Compound  Symmetry  System  Functional  Volume per atom [Å³ per atom]  measured
Cd2HgZnSe4  Cm, monoclinic  -0.8% biaxial strain in the (001) plane  Stillinger-Weber (force field)  26  -
YBiO2F2  P-4m2, tetragonal  -  LDA  13  -
VCu7  Fm-3m, cubic  -  HSE06  13  -
Ag2CdSiSTe3  Cm, monoclinic  -  r2SCAN+SOC  29  -
rutile GeO2  P42/mnm, tetragonal  +2% uniaxial strain along [001]  r2SCAN  9  unstrained GeO2 (P42/mnm): volume 9.20 Å³/atom (diffraction)
TiO2(B)  C2/m  -  r2SCAN  12  TiO2 (P42/mnm): volume 10.41 Å³/atom (diffraction)
Mg2ZnCdHf2O8  Imm2, orthorhombic  -  SevenNet-l3i5 (machine-learned potential)  13  -
MgCd2S2Se  P1, triclinic  -  PET-OMAD-S (machine-learned potential)  20  -
hexagonal Mg3BN3  -  -  r2SCAN  12  volume 12.46 Å³/atom (diffraction)
Mg2In3AlO8  R-3m, rhombohedral  -  PET-OMAD-S (machine-learned potential)  12  -
Hf2GeN4  I-42d, tetragonal  -  PBEsol  13  -
beta-Mg2Si  -  at 3 GPa  PBEsol  20  Mg2Si (Fm-3m) at ambient pressure: volume 21.34 Å³/atom (diffraction)